K2Sn2O3 [I213, No. 199] was studied in r²SCAN+rVV10, where its net magnetic moment μ equals 0.00 Bohr magnetons per atom.
CaBi7Zr6O23(OH) [P1, No. 1] (no spin) was studied in r2SCAN meta-GGA, where its average volume per atom equals 14.3 Å³ per atom.
the Ni13Ga9 (10-1) surface [C2/m, No. 12] (no spin) was studied in r2SCAN meta-GGA, where its surface energy equals 1.77 J/m².
The (131) surface of V3SiC [Cmcm] was studied in r²SCAN+rVV10, where its surface energy equals 2.81 J/m².
CaSc5Pd6 [Cmmm] was studied in r2SCAN meta-GGA, where its net magnetic moment μ equals 0.00 Bohr magnetons per atom.
the Gd3HgC (100) surface [Pm-3m, No. 221] was studied in RPBE, where its E_ads(N) from RPBE equals -1.50 eV.
Within the study of adsorption in BEEF-vdW (on RPBE's structures), the Ta2V3Ge (10-10) surface [P63/mmc, No. 194] is found to have a BEEF-vdW ensemble standard deviation of the CO adsorption energy of 0.26 eV.
SrHf3N4 [P63/mmc, No. 194] (partner: Al(111)) was studied in r2SCAN meta-GGA, where its W_adh with Al(111) (DFT, r²SCAN) equals 1.21 J/m², its Wad/W_coh with Al(111) (r2SCAN) equals 0.64 and its specific interfacial energy in contact with aluminum (111) using the r2SCAN functional equals 0.83 J/m².
Within r2SCAN meta-GGA, SrCu2Ga2 [I4/mmm, No. 139] is found to have a theoretical density of 6.20 g/cm^3, a cohesive energy (E_coh) of 3.37 eV/atom and a total density of states (TDOS) at EF of 0.507 per eV per atom.
Pd3Sn2Sb [Pnma, No. 62] was studied in r²SCAN+rVV10, where its elastic shear modulus equals 31 GPa and its modulus of elasticity equals 85 GPa.
GaTaO4 [C2/m] was studied in HSE06 hybrid DFT, where its calculated direct band gap equals 6.10 eV and its calculated Eg (with SOC) equals 5.80 eV. When GaTaO4 (P2/c) is measured, the band gap is 4.61 eV (powder, diffuse reflectance).
Ho3TlC [Pm-3m, No. 221] was studied in r²SCAN+rVV10 (remark: 4f moments left out), where its net magnetic moment μ equals 0.00 Bohr magnetons per atom.
Within GW (G₀W₀@r²SCAN), AgHg2AlTe4 [I-42m, No. 121] (start: r²SCAN) is found to have a calculated VBM–CBM gap of 0.99 eV.
A neutral Se vacancy in Ga4GeSb2Se [I-42m] was studied in r²SCAN+rVV10, where its net magnetic moment of the vacancy supercell relative to the pristine supercell equals 0.00 μ_B.
the ilmenite-type CdTiO3 (01-12) surface (against: CdTe) was studied in HSE06, as a correction to r²SCAN+rVV10, where its IP (HSE06) equals 7.32 eV and its electron affinity (EA) from the HSE06 hybrid functional equals 2.68 eV.
Gd2Co2AlC [Immm] was studied in r2SCAN meta-GGA, where its ΔEf equals -0.34 eV/atom.
the Ag2CdSnTe4 (100) surface [I-4, No. 82] (slab: large) was studied in the study of adsorption in HSE06 (starting from r²SCAN's structures), where its HSE06 adsorption energy of CO equals -0.24 eV.
The (011) surface of Ta11Al4 [P2/m] was studied in r2SCAN meta-GGA, where its surface energy equals 2.57 J/m².
LiGaSi2O6 [C2/c, No. 15] was studied in HSE06 hybrid DFT, where its calculated direct band gap equals 6.67 eV and its calculated Eg (with SOC) equals 6.52 eV.
Within r²SCAN, from the elastic constants, Nb2CuAl3 [R-3m, No. 166] is found to have a polycrystalline longitudinal sound velocity of 7.39 km/s, a shear-wave speed in the polycrystal of 4.57 km/s and a θD from the elastic constants Cij of 607 K.
Ba3NbAs3O [Pnma] was studied in HSE06 hybrid DFT, where its net magnetic moment μ equals 0.00 Bohr magnetons per atom.
Within r2SCAN meta-GGA, tetragonal WSi2 [I4/mmm] is found to have an average volume per atom of 13.4 Å³ per atom. Experimentally, it has a volume of 13.48 Å³/atom (diffraction).
CaTiMo(AsO4)3 [R3c, No. 161] was studied in r²SCAN+U, where its net magnetic moment μ equals 0.00 Bohr magnetons per atom.
The (100) surface of rock-salt ScSb [Fm-3m] was studied in r2SCAN meta-GGA, where its surface energy equals 0.59 J/m².